Zr$_{2}$HfCN$_{2}$ (P3m1, No. 156) | optB88-vdW | density of states within about 0.2 eV of the Fermi level: 0.290 states/eV per atom
rock-salt SrTe (Fm$\bar{3}$m, No. 225), -1.5% biaxial strain in the (001) plane | WC | hole mass (harmonic mean over directions): 0.323 m_e
TiWV$_{2}$O$_{8}$ (Pm, No. 6) | PW91 | formation energy: -2.57 eV/atom
Al | EAM (force field) | volume: 16.6 Å³/atom [experiment: volume = 16.41 Å³/atom (diffraction)]
NaMgF3 (Pnma) | r²SCAN | static dielectric constant: 6.8
ZnMnCd$_{2}$Te$_{4}$ (Cm, No. 8) | PBE | electron effective mass: 0.06 m_e
ordered In$_{0.5}$Ga$_{0.5}$S (P$\bar{6}$m2, No. 187), on the lattice of InGaSe2 | HSE06@PBE | calculated smallest direct gap: 1.254 eV
Cu$_{2}$La$_{2}$PbO$_{6}$ (I4/mmm, No. 139) | PBE | volume: 14.0 Å³/atom
CdSnSSe (R3m) | PBE | volume: 24.3 Å³/atom
tetragonal SrSnO3 (I4/mcm), +1.5% biaxial strain in the (100) plane | PBEsol | electron effective mass: 0.29 m_e
HgTi$_{2}$N$_{2}$ (P4mm, No. 99) | PBEsol (remark: doubtful: it relaxed to a cell whose proportions differ from the given one's by over 8%) | volume: 15.6 Å³/atom
MgCaGe$_{2}$Si$_{2}$ (R3m, No. 160), -4.5% uniaxial strain along [1-100] | PBE | volume: 21.6 Å³/atom
Pb$_{2}$FeSrS$_{6}$ (I$\bar{4}$2m, No. 121) | PBEsol (remark: doubtful) | magnetic moment: 0.36 μB/atom
AgAuS (Cmcm), +1.5% biaxial strain in the (001) plane | PBEsol | calculated smallest direct gap: 0.396 eV
NaCl-type LiBr | PBE (remark: without LO-TO splitting) | highest zone-center phonon: 152 cm-1 [experiment: LiBr (Fm-3m): highest zone-centre phonon = 170 cm⁻¹ (film, far-infrared transmission)]
alpha-Si3N4 (P31c), -0.75% biaxial strain in the (0001) plane | PBEsol | strain normal to the (0001) plane: 0.443 %
ordered Rb$_{0.5}$Li$_{0.5}$TaO$_{3}$ (Amm2, No. 38) | PBE0@PBE | calculated smallest direct gap: 5.350 eV
NiHfSi (F$\bar{4}$3m, No. 216), +3% biaxial strain in the (001) plane, other dimensions held | PBEsol (remark: doubtful) | mean electronic relative permittivity: 20.17 | long-wavelength refractive index (mean over directions): 4.491
GaS, 2D sheet | HSE06@PBE | electron affinity: 3.46 eV
Al$_{3}$Zr$_{2}$C$_{4}$ (P6$_{3}$/mmc, No. 194) | r²SCAN | formation energy: -0.66 eV/atom
Cd$_{3}$Se$_{2}$Te (Cmc2$_{1}$, No. 36), -3.6% uniaxial strain along [100], other dimensions held | r²SCAN (remark: without LO-TO splitting) | highest zone-center phonon: 196 cm-1
PtCo$_{6}$Mn (P4/mmm, No. 123), +1.5% biaxial strain in the (100) plane, other dimensions held | PBE (remark: doubtful: the average over energy may be far from the value at the Fermi level itself, and can even change the other way) | density of states within about 0.2 eV of the Fermi level: 1.512 states/eV per atom | spin polarisation near the Fermi level: -26.90 %
GaIn$_{2}$Se$_{4}$ (P3m1, No. 156) | r2SCAN+D3(BJ) | calculated band gap: 0.00 eV
ZrGeSi2O8 (I-4) | SevenNet-0+D3(BJ) (machine-learned potential) | formation energy: -2.53 eV/atom
HfVTiO6 (P3m1) | PBEsol | magnetic moment: 0.11 μB/atom
NbTi$_{2}$ZrSi$_{8}$ (Pm, No. 6), +2% uniaxial strain along [100] | PET-OMAD-S (machine-learned potential) | volume: 14.8 Å³/atom
Ti$_{2}$LaNaO$_{6}$ (P4/mmm, No. 123), -1% biaxial strain in the (110) plane | PBE | volume: 11.8 Å³/atom
Al$_{2}$YLaO$_{6}$ (R32, No. 155), -1.6% biaxial strain in the (0001) plane | PBE | volume: 10.5 Å³/atom
GeC (P3m1, No. 156), -3% biaxial strain in the (0001) plane | GFN1-xTB (tight binding) | volume: 11.8 Å³/atom
Re$_{3}$As$_{2}$S$_{3}$ (P$\bar{6}$2m, No. 189) | PBE (remark: doubtful: it includes the strain energy of another functional's geometry) | formation energy: 0.27 eV/atom
ordered Ga$_{0.25}$Al$_{0.75}$P (Cc, No. 9) | PBEsol | hole mass (harmonic mean over directions): 0.304 m_e
TiGe$_{2}$O$_{6}$ (C222, No. 21), at 2.5 GPa | PBEsol | volume: 17.2 Å³/atom